DFT results

| crystal | space group | case | functional | cell volume per atom [Å^3/atom] | expt. |
|---|---|---|---|---|---|
| NiFe2 | Fm-3m | - | GGA-PBE | 13.9 | - |
| CsCoAlF6 | Imma | - | PBE+U | 15.2 | - |
| Nb2SnO6 | P-3m1 | - | SevenNet-0 (machine-learned potential) | 11.9 | Nb2SnO6 (C2/c): volume = 12.87 Å³/atom (diffraction) |
| Li2TaNbO6 | R-3 | -2.4% biaxial strain in the (0001) plane | GGA-PBEsol | 10.2 | - |
| Ga4SeS3 | P3m1 | +1.5% biaxial strain in the (0001) plane | PBE+D3(BJ) | 22.9 | - |
| RuRh | Cmmm | - | PET-OMat-S (machine-learned potential) | 14.4 | - |
| TaNiAl2 | Fm-3m | - | MACE-MPA-0 (machine-learned potential) | 14.2 | - |
| zinc-blende GaP | - | +1.6% biaxial strain in the (001) plane | MACE-MPA-0 (machine-learned potential) | 21.2 | unstrained GaP (F-43m): volume = 20.24 Å³/atom (diffraction) |